First-principles data

Compound & Symmetry & System & Functional & Remark & Result & observed \\
\hline
PbSn$_3$O$_4$ & - & nanosheet & GGA-PBEsol & - & cell parameter a 4.066 Å; lattice parameter b 7.162 Å; average distance from each atom to its closest neighbor 2.199 Å; thickness d from the bottommost to the topmost atom 2.414 Å; distance from tin to the closest atom in its first coordination shell 2.153 Å; distance from tin to the furthest atom in its first coordination sphere 2.274 Å & - \\
NbFeCo$_3$Cu$_3$ & P-4m2 & - & GGA-PBEsol & - & cell parameter a 3.585 Å; c-axis lattice parameter 7.218 Å; theoretical density 9.241 g/cc; average distance from each atom to its closest neighbor 2.504 Å & - \\
Mg$_2$STe & P3m1 & (11-20) biaxial strain, ε = -1.2% & GGA-PBE & - & cell parameter a 4.290 Å; c-axis lattice parameter 6.934 Å; theoretical density 3.092 g/cc; average distance from each atom to its closest neighbor 2.541 Å; distance from tellurium to the closest atom in its first coordination shell 2.727 Å; distance from tellurium to the furthest atom in its first coordination sphere 2.810 Å & - \\
AlInO$_3$ & R-3c & - & GGA-PBE & - & cell parameter a 5.230 Å; c-axis lattice parameter 13.02 Å; theoretical density 6.131 g/cc; average distance from each atom to its closest neighbor 1.964 Å; distance from aluminum to the closest atom in its first coordination shell 1.932 Å; distance from aluminum to the furthest atom in its first coordination sphere 1.932 Å & - \\
Ti$_3$Nb$_2$N$_5$ & R-3m & (10-10) biaxial strain, ε = -1.6% & GGA-PBEsol & - & cell parameter a 3.026 Å; c-axis lattice parameter 36.92 Å; theoretical density 6.905 g/cc; average distance from each atom to its closest neighbor 2.109 Å; distance from nitrogen to the closest atom in its first coordination shell 2.077 Å; distance from nitrogen to the furthest atom in its first coordination sphere 2.179 Å & - \\
zinc-blende AlP & F-43m & - & DFT-LDA & - & cell parameter a 5.433 Å; theoretical density 2.401 g/cc; average distance from each atom to its closest neighbor 2.352 Å & a = 5.46 Å (cubic), density = 2.4 g/cm³ (cubic, 300 K) \\
CrTiCN & Pmmm & - & GGA-PBEsol & - & cell parameter a 2.941 Å; lattice parameter b 3.007 Å; c-axis lattice parameter 4.130 Å; theoretical density 5.723 g/cc; average distance from each atom to its closest neighbor 2.065 Å; distance from chromium to the closest atom in its first coordination shell 2.065 Å & - \\
Ti$_2$SiGe & Pmmm & (100) biaxial strain, ε = +1.2% & GGA-PBE & - & cell parameter a 3.628 Å; lattice parameter b 3.836 Å; c-axis lattice parameter 4.500 Å; theoretical density 5.209 g/cc; average distance from each atom to its closest neighbor 2.640 Å; distance from silicon to the closest atom in its first coordination shell 2.640 Å & - \\
Ga$_3$AlP$_2$As$_2$ & Pm & (001) biaxial strain, ε = +1.6% & GGA-PBE & - & cell parameter a 5.703 Å; lattice parameter b 4.040 Å; c-axis lattice parameter 7.900 Å; theoretical density 4.087 g/cc; average distance from each atom to its closest neighbor 2.418 Å; distance from phosphorus to the closest atom in its first coordination shell 2.389 Å & - \\
RbKRe$_4$As$_4$ & C2/m & - & DFT-LDA & - & cell parameter a 15.10 Å; lattice parameter b 3.953 Å; c-axis lattice parameter 7.294 Å; theoretical density 9.124 g/cc; average distance from each atom to its closest neighbor 2.653 Å; conventional unit cell angle β 102.1 degrees & - \\
CdIn$_2$Se$_2$Te$_2$ & C2 & - & GGA-PBE & - & cell parameter a 8.653 Å; lattice parameter b 12.13 Å; c-axis lattice parameter 6.194 Å; theoretical density 5.334 g/cc; average distance from each atom to its closest neighbor 2.708 Å; conventional unit cell angle β 133.7 degrees & - \\
CoCdH$_3$ & Cmcm & pressure: 4 GPa & rVV10 & - & cell parameter a 3.091 Å; lattice parameter b 12.00 Å; c-axis lattice parameter 4.577 Å; theoretical density 6.822 g/cc; average distance from each atom to its closest neighbor 1.683 Å; average of the 3 shortest interatomic distances from the Cd site 2.333 Å & - \\
NiPtF6 & R-3 & -0.75% biaxial strain in the (0001) plane & DFT-LDA & - & cell parameter a 4.732 Å; c-axis lattice parameter 13.55 Å; theoretical density 6.972 g/cc; average distance from each atom to its closest neighbor 1.927 Å; distance from nickel to the closest atom in its first coordination shell 1.925 Å; distance from nickel to the furthest atom in its first coordination sphere 1.925 Å & unstrained NiPtF6 (LiSbF6 type, R-3): density = 6.35 g/cm³ (powder); unstrained NiPtF6 (R-3): a = 4.93, c = 13.68 Å (diffraction) \\
VMoN$_2$ & P-3m1 & - & r²SCAN & - & cell parameter a 2.805 Å; c-axis lattice parameter 5.469 Å; theoretical density 7.795 g/cc; average distance from each atom to its closest neighbor 2.091 Å & - \\
perovskite-type Mn4C & Pm-3m & -1% biaxial strain in the (111) plane & GGA-PBE & doubtful & cell parameter a 3.756 Å; theoretical density 7.264 g/cc; average distance from each atom to its closest neighbor 2.031 Å; distance from manganese to the closest atom in its first coordination shell 1.878 Å; distance from manganese to the furthest atom in its first coordination sphere 2.671 Å; lattice strain Δd/d$_0$ of the (111) planes 0.700 % & unstrained Mn4C (Pm-3m): a = 3.873 Å (X-ray powder diffraction) \\
half-Heusler NiMnSb & F-43m & - & GGA-PBEsol & - & cell parameter a 5.817 Å; theoretical density 7.942 g/cc; average distance from each atom to its closest neighbor 2.519 Å & a = 5.92 Å (C1_b half-Heusler), density = 7530 kg/m³, or 7.53 g/cm³ (C1_b half-Heusler) \\
CaFe2Ga3 & Cmcm & - & GGA-PBE & - & cell parameter a 9.858 Å; lattice parameter b 8.162 Å; c-axis lattice parameter 5.116 Å & - \\
Ti3VB4 & Pm & +2% biaxial strain in the (001) plane & GGA-PBE & - & cell parameter a 4.600 Å; lattice parameter b 3.084 Å; c-axis lattice parameter 5.957 Å; theoretical density 4.673 g/cc; average distance from each atom to its closest neighbor 2.076 Å; distance from vanadium to the closest atom in its first coordination shell 2.290 Å & - \\
W$_2$Se$_3$S & - & nanosheet & GGA-PBE & - & cell parameter a 3.287 Å; lattice parameter b 5.689 Å; average distance from each atom to its closest neighbor 2.483 Å; thickness d from the bottommost to the topmost atom 3.414 Å & - \\
NbGe2 & I4/mmm & at 9 GPa & GGA-PBEsol & - & cell parameter a 3.300 Å; c-axis lattice parameter 8.349 Å; theoretical density 8.697 g/cc; average distance from each atom to its closest neighbor 2.710 Å; average of the 14 shortest interatomic distances from the Ge site 2.894 Å & NbGe2 (CrSi2 type, P6222) at ambient pressure: density = 8.2 g/cm³ (x-ray density) \\
beta-SnSe & - & (010) biaxial strain, ε = -0.75% & rev-vdW-DF2 & - & cell parameter a 4.229 Å; lattice parameter b 11.80 Å; c-axis lattice parameter 4.247 Å; theoretical density 6.193 g/cc; average distance from each atom to its closest neighbor 2.748 Å; distance from tin to the closest atom in its first coordination shell 2.748 Å & unstrained SnSe (Pnma): density = 6.13 g/cm³ \\
Sc$_3$InO$_6$ & R3 & - & GGA-PBE & - & cell parameter a 5.418 Å; c-axis lattice parameter 14.51 Å; theoretical density 4.670 g/cc; average distance from each atom to its closest neighbor 2.087 Å & - \\
MnZn$_2$Te$_3$ & Imm2 & - & GGA-PBE & not the ground state & cell parameter a 4.404 Å; lattice parameter b 13.21 Å; c-axis lattice parameter 6.240 Å; theoretical density 5.201 g/cc; average distance from each atom to its closest neighbor 2.688 Å & - \\
Sr$_4$La$_2$Mn$_6$O$_{13}$ & Fmmm & - & PBE+U & - & cell parameter a 7.920 Å; lattice parameter b 8.318 Å; c-axis lattice parameter 23.41 Å & - \\
Li6MnCl8 & Fm-3m & - & GGA-PBE & - & cell parameter a 10.37 Å; theoretical density 2.264 g/cc; average distance from each atom to its closest neighbor 2.562 Å & - \\
Ta2O5 & Pmm2 & +0.5% uniaxial strain along [001] & r²SCAN & - & cell parameter a 3.836 Å; lattice parameter b 7.314 Å; c-axis lattice parameter 6.229 Å; theoretical density 8.397 g/cc; average distance from each atom to its closest neighbor 1.936 Å; distance from tantalum to the closest atom in its first coordination shell 1.921 Å & unstrained Ta2O5 (phase not stated): density = 8.24 g/cm³ \\
TmNi8P5 & Pmmn, No. 59 & - & GGA-PBE & - & cell parameter a 3.574 Å; lattice parameter b 10.46 Å; c-axis lattice parameter 9.293 Å & - \\
FeSe & Cmme & - & rev-vdW-DF2 & - & cell parameter a 5.086 Å; lattice parameter b 5.179 Å; c-axis lattice parameter 5.569 Å; theoretical density 6.104 g/cc; average distance from each atom to its closest neighbor 2.331 Å; distance from selenium to the closest atom in its first coordination shell 2.331 Å & a = 5.309, b = 5.331, c = 5.487 Å (50 K, neutron powder diffraction, on the paper's own axes); FeSe (P4/nmm): density = 6.7 g/cm³ (300 K) \\
Eu5Re3Zn2 & I213 & - & PBE+U & - & cell parameter a 10.10 Å & - \\
Ti2Sn & P63/mmc & - & GGA-PBEsol & - & cell parameter a 4.689 Å; c-axis lattice parameter 5.561 Å; theoretical density 6.725 g/cc; average distance from each atom to its closest neighbor 2.732 Å; distance from titanium to the closest atom in its first coordination shell 2.707 Å; distance from titanium to the furthest atom in its first coordination sphere 3.043 Å & a = 4.653, c = 5.7 Å (diffraction) \\
WMoS$_4$ & - & nanosheet, uniaxially strained in-plane by +6%, normal to a shortest lattice vector & GGA-PBEsol & - & cell parameter a 3.108 Å; lattice parameter b 5.772 Å; average distance from each atom to its closest neighbor 2.395 Å; thickness d from the bottommost to the topmost atom 3.071 Å; distance from sulfur to the closest atom in its first coordination shell 2.393 Å; distance from sulfur to the furthest atom in its first coordination sphere 2.455 Å & - \\
CoNi$_3$Si$_8$ & Cmmm & - & GGA-PBE & - & cell parameter a 7.652 Å; lattice parameter b 10.77 Å; c-axis lattice parameter 3.833 Å; theoretical density 4.831 g/cc; average distance from each atom to its closest neighbor 2.323 Å & - \\